{"formula": "K2S", "sg": "Fm-3m", "xc": "AFQMC on cohesion (with the RPA's size correction)", "cohesive energy from auxiliary-field quantum Monte Carlo [eV per atom]": 2.84, "relative correlation contribution to the cohesive energy [%]": 35, "lab value": "cohesive energy = 199.9 kcal/mol (experimental atomization energy per formula unit)"}
{"formula": "monoclinic CsKBe2O3", "sg": "C2/m", "xc": "r²SCAN+rVV10", "volume per atom [Å³/atom]": 16.8}
{"formula": "cubic Na3OCl", "sg": "Pm-3m", "xc": "PBE", "volume per atom [Å³/atom]": 18.7, "lab value": "volume = 18.18 Å³/atom (diffraction)"}
{"formula": "tetragonal La2Ti2O5Te2", "sg": "I4/mmm", "xc": "r²SCAN", "volume per atom [Å³/atom]": 19.5}
{"formula": "tetragonal Sr12Ni2Sn3", "sg": "I4/mmm", "xc": "r²SCAN", "volume per atom [Å³/atom]": 37.2}
{"formula": "α-CrO2H", "sg": "R-3m", "case": "start: HSE06", "xc": "spin-polarised G0W0@HSE06 (with PBE+U's spin-orbit coupling added)", "HSE06+G0W0 band gap with spin-orbit coupling [eV]": 5.58, "conduction band edge spin splitting (HSE06+G0W0 with SOC) [eV]": 0.00, "E(lowest empty d) − E_CBM (G₀W₀/HSE06 + SOC) [eV]": 0.00}
{"formula": "K2TiSi3O9", "sg": "P63/m", "xc": "r²SCANh", "formation energy from the elements [eV per atom]": -3.00, "lab value": "formation enthalpy = -4395.1 kJ/mol (wadeite, 298 K, drop-solution calorimetry)"}
{"formula": "orthorhombic CsYF4", "sg": "Cmcm", "xc": "HSE06", "theoretical smallest direct band-gap energy E_g,dir [eV]": 8.38}
{"formula": "stannite-type CuMn2InSe4", "xc": "PBE", "total magnetic moment per atom [μB/atom]": 0.00}
{"formula": "LiNi2O4", "sg": "Fd-3m", "case": "double counting: following, kelvin: 600", "xc": "PBEsol+DMFT at 600 K, paramagnetic", "gap in the paramagnetic DMFT spectral function [eV]": 0.0, "DMFT mass enhancement": 1.7, "γ per formula unit (DMFT) [mJ/(mol K²)]": 35.3, "largest long-lived local moment of the paramagnet along a single axis from dynamical mean-field theory [Bohr magnetons]": 0.5, "largest single-axis instantaneous local moment from dynamical mean-field theory [Bohr magnetons]": 1.27}
{"formula": "AlSeBr", "sg": "Pca21", "xc": "DD-RSH-CAM with spin-orbit coupling", "theoretical DD-RSH-CAM minimum direct gap minus fundamental gap [eV]": 0.00}
{"formula": "Co3Ru6Ga7", "sg": "P4/mmm", "xc": "PBE", "total magnetic moment per atom [μB/atom]": 0.00}
{"formula": "hexagonal Ca2Ni3Sn", "sg": "P63/mmc", "xc": "r²SCAN", "calculated density [g cm⁻³]": 5.94, "decomposition energy ΔE_d (compound minus competing phases) [meV/atom]": 131, "cohesive energy [eV per atom]": 3.82, "N(E_F) [per eV per atom]": 0.76}
{"formula": "hexagonal LuRu3Si2", "sg": "P6/mmm", "xc": "r²SCAN", "theoretical bandgap energy [eV]": 0.00}
{"formula": "monoclinic K2Na3AuO4", "sg": "C2/m", "xc": "HSE06", "theoretical smallest direct band-gap energy E_g,dir [eV]": 3.65}
{"formula": "hexagonal Ba5PtAs3", "sg": "P63/mcm", "xc": "r²SCAN", "largest local moment [Bohr magnetons]": 0.14, "magnetization [T]": 0.02, "magnitude of the spin polarization at the Fermi level [%]": 62, "energy change from FM to the most stable non-FM ordering [meV per magnetic atom]": 4}
{"formula": "Ti2ReNi9", "sg": "R-3m", "xc": "r²SCAN", "volume per atom [Å³/atom]": 11.4}
{"formula": "CsCuS", "sg": "Cmcm", "xc": "HSE06", "theoretical bandgap energy [eV]": 2.66}
{"formula": "tetragonal ScPdZnSi2", "sg": "I-4m2", "xc": "r²SCAN", "volume per atom [Å³/atom]": 15.8}
{"formula": "rock-salt SnTe", "sg": "Fm-3m", "xc": "PBE", "total magnetic moment per atom [μB/atom]": 0.00}
{"formula": "orthorhombic K2GeAs2", "sg": "Ibam", "xc": "PBE", "calculated density [g cm⁻³]": 3.13, "decomposition energy ΔE_d (compound minus competing phases) [meV/atom]": -27, "cohesive energy [eV per atom]": 2.69}
{"formula": "tetragonal Li3ZnH5", "sg": "I4/mcm", "xc": "r²SCAN", "total magnetic moment per atom [μB/atom]": 0.00}
{"formula": "hexagonal TcMnAs", "sg": "P-62m", "xc": "r²SCAN", "largest local moment [Bohr magnetons]": 3.83, "magnetization [T]": 1.02, "magnitude of the spin polarization at the Fermi level [%]": 75, "energy change from FM to the most stable non-FM ordering [meV per magnetic atom]": 49}
{"formula": "LaBiFe2O6", "sg": "Cm", "xc": "r²SCAN", "volume per atom [Å³/atom]": 12.4}
{"formula": "orthorhombic Gd3OsC4", "sg": "Immm", "xc": "r²SCAN", "total magnetic moment per atom [μB/atom]": 2.67}
{"formula": "trigonal Na2Pb2Ge2O7", "sg": "P-3", "xc": "the RPA on the volume (on PBEsol's orbitals)", "V_0 (RPA) [Å³/atom]": 15.31}
{"formula": "orthorhombic TmMg5Tl3", "sg": "Fmm2", "xc": "r²SCAN", "calculated density [g cm⁻³]": 6.97, "decomposition energy ΔE_d (compound minus competing phases) [meV/atom]": 68, "N(E_F) [per eV per atom]": 0.45}
{"formula": "orthorhombic LaCrS3", "sg": "Cmcm", "xc": "r²SCAN", "largest local moment [Bohr magnetons]": 2.76, "magnetization [T]": 0.35, "energy change from FM to the most stable non-FM ordering [meV per magnetic atom]": 3.6}
{"formula": "beta-Cu2P2O7", "case": "compare: mixture", "xc": "RPBE against the same mixture", "RPBE energy relative to the mixture of competing phases [meV/atom]": 4}
{"formula": "orthorhombic CsYW2O8", "sg": "Pccm", "xc": "HSE06", "theoretical smallest direct band-gap energy E_g,dir [eV]": 5.97, "calculated density [g cm⁻³]": 5.97, "decomposition energy ΔE_d (compound minus competing phases) [meV/atom]": 21}
{"formula": "tetragonal AgBSe2", "sg": "I-42d", "xc": "PBE", "formation energy from the elements [eV per atom]": -0.06}
{"formula": "orthorhombic CsClO4", "sg": "Cmcm", "xc": "r²SCAN", "theoretical bandgap energy [eV]": 6.49}